Computed values

Calculations on a neutral Mg vacancy (9-fold site) in Mg4La3Sc (space group P4/mmm) (32-atom cell, from the pure elements) with PBEsol yield an energy of formation of 1.47 eV.

Calculations on BiSb3Se4Te2 (space group Cm) with r2SCAN+D3(BJ) yield a hole effective mass (harmonic mean over directions) of 0.395 m₀.

Calculations on AuSnBi (space group P3m1) with PBEsol yield a computed band gap of 0.00 eV.

Calculations on Ag6Al (space group C2/m) with PBEsol yield a B0 of 119 GPa.

Calculations on Ga-site Te in wurtzite gallium nitride (space group P63mc) (substitution level 1/18) with r2SCAN yield a unit-cell edge length a of 3.204 Å, a c-axis lattice parameter of 5.283 Å, a doped-site bond distance d_avg, averaged over the 4 nearest neighbours of 2.259 Å and a relative change in mean atomic volume of 3.280 %.

With r2SCAN+D3(BJ), we obtain for neutral Se on the S site (site 1 of 3) in Hf4S3Se3Te2 (space group P1) (24-site supercell, all Δμ = 0 relative to the elemental phases) an energy of formation of 0.44 eV.

With PET-OMat-S (machine-learned potential), we obtain for Ag2Cu7 (space group P-31m) a B0 of 125 GPa.

Calculations on the (010) surface of ordered ZnSe0.5Te0.5 (space group Cm) (4.1 Å thin film) with HISS yield a computed band gap of 3.65 eV. In experiments on bulk ZnSe0.5Te0.5 (alloy, F-43m), the band gap is 2.3 eV.

Calculations on Hf2WTiO8 (space group Cmm2) with HISS yield a magnetic moment of 0.17 μ_B/atom.

Calculations on the (100) surface of NaAsS2 (space group C2/c) (13.2 Å film) with HSE03 yield a computed band gap of 2.05 eV. Experimentally, bulk NaAsS2 (P21/c) has a band gap of 2.23 eV.

With LDA, we obtain for a two-dimensional (2D) nanosheet of Bi2Se2Te (space group R3m) (2-layer-thick film) a conduction-band effective mass of 0.09 m₀.

With PBEsol, we obtain for the (11-20) surface of Ta2Nb2CN (space group P3m1) (4.7 Å thin film) a surface energy of 3.21 J m-2.

With r2SCAN, we obtain for neutral Rh on the Cr site in CrIr2Rh (space group I4/mmm) (32-site supercell, all Δμ = 0 relative to the elemental phases) an energy of formation of 0.37 eV.

With PBEsol, we obtain for a neutral S-on-Ag antisite in CsMgAgS2 (space group Cmme) (30-atom cell, from the pure elements) an energy of formation of 1.15 eV.

Calculations on the neutral Nb vacancy in Nb2Cr3Al (space group R-3m) (24-atom host supercell) with HSE06 yield a density of electronic states g(E) within roughly 0.4 eV on either side of the Fermi level of 0.542 states/eV per atom.

Calculations on LaLuCu2O6 (space group R32) with r2SCAN yield a spectral reflectance at 589 nm of 40.49 %, a refractive index at 589 nm of 1.373, an extinction coefficient k at 589 nm of 1.897, a refractive index at 193 nm of 2.220 and an extinction coefficient k at 193 nm of 0.642.

Calculations on VMo2B2 (space group P4/mbm) with PET-OMAD-S (machine-learned potential) yield a B0 of 276 GPa.

Calculations on Ba substituting for La in La3Fe5O12 (space group Ia-3d) (1 in 12) with r2SCAN+rVV10 yield a net magnetic moment of the simulation cell (spin only) of 99 Bohr magnetons and a maximum site-projected spin moment of 4.114 Bohr magnetons.

With r2SCAN, we obtain for the (010) surface of Ti2VSi3 (space group Amm2) (3.7 Å film) a surface energy of 2.27 J m-2.

With BEEF-vdW, we obtain for the neutral I vacancy in ordered AgBr0.75I0.25 (space group I-42m) (32-atom host supercell) (remark: doubtful: the cell, or its vacuum, may be too small for this result) a computed largest gap near EF of 0.985 eV. Experiment gives undoped AgBr0.75I0.25 (alloy, Fm-3m) a band gap of 2.45 eV (4.2 K, analysis of the indirect optical absorption edge).

With PET-OMat-S (machine-learned potential), we obtain for PbGe5Se6 (space group P-62m) a shear modulus (VRH average) of 17.18 GPa, a Young's modulus (Voigt–Reuss–Hill average) of 45.62 GPa, a highest zone-center phonon frequency of the computed cell of 163.2 cm^-1, an isotropic Poisson ratio (VRH) of 0.328, a polycrystalline longitudinal elastic wave velocity vl of 3.350 km/s and a transverse sound velocity vt of the polycrystalline aggregate of 1.695 km/s.

Calculations on Mg2Pt3Si (space group R-3m) with LDA (VWN) yield a density of electronic states g(E) within roughly 0.4 eV on either side of the Fermi level of 0.261 states/eV per atom.

With HSE06+D3(BJ), we obtain for S-site As (next to 3 Nb) in NbMoS2Se2 (space group Imm2) (substitution level 1/8) a density of electronic states g(E) within roughly 0.4 eV on either side of the Fermi level of 0.252 states/eV per atom.

Calculations on the (100) surface of CoPt4Ni4 (space group I4/mmm) (15.8 Å thin film) with r2SCAN yield a magnetic moment of 0.80 μ_B/atom.

Calculations on neutral Fe on the Al site (14-fold site) in ZrFe4Al8 (space group C2/m) (26-atom host supercell) with HISS yield a density of electronic states g(E) within roughly 0.4 eV on either side of the Fermi level of 0.280 states/eV per atom, a spin polarization around the Fermi energy of -17.89 %, a net magnetic moment of the simulation cell (spin only) of 21.5 Bohr magnetons and a maximum site-projected spin moment of 3.119 Bohr magnetons.

Calculations on Zr-site Y in ZrIrIn5 (space group P4/mmm) (substitution level 1/4) with MACE-MPA-0 (machine-learned potential) yield a ΔE_sub of -0.92 eV.

Calculations on the (100) surface of BaIr2In5 (space group Immm) (4.3 Å thin film) with HSE06 yield a density of electronic states g(E) within roughly 0.2 eV on either side of the Fermi level of 0.369 states/eV per atom.

Calculations on Ni10PbSiAs2 (space group I4/mmm) with HSE06 yield a computed band gap of 0.00 eV.

With HSE06, we obtain for the (10-10) surface of Mg3Y3Au2Ga (space group P-62m) (13.1 Å thin film) a density of electronic states g(E) within roughly 0.2 eV on either side of the Fermi level of 0.551 states/eV per atom.

Calculations on the (101) surface of MgCu2Zn4 (space group I4/mmm) (7.7 Å thin film) with PBEsol+D3(BJ) (remark: doubtful: it includes the strain energy of another functional's geometry) yield a surface energy of 1.92 J m-2.

With r2SCAN+rVV10, we obtain for Ni substituting for Ir (site 2 of 2) in TiCrIr6 (space group P-6m2) (1 in 18) a density of electronic states g(E) within roughly 0.4 eV on either side of the Fermi level of 0.585 states/eV per atom.

With HSE06, we obtain for Sb substituting for Se (site 2 of 3) in SrSn4Se5 (space group C2/m) (1 in 15) (remark: doubtful: the cells may differ in a second way, such as a distortion that only some of them made, so their differences needn't come from the stated change) a computed largest gap near EF of 0.457 eV.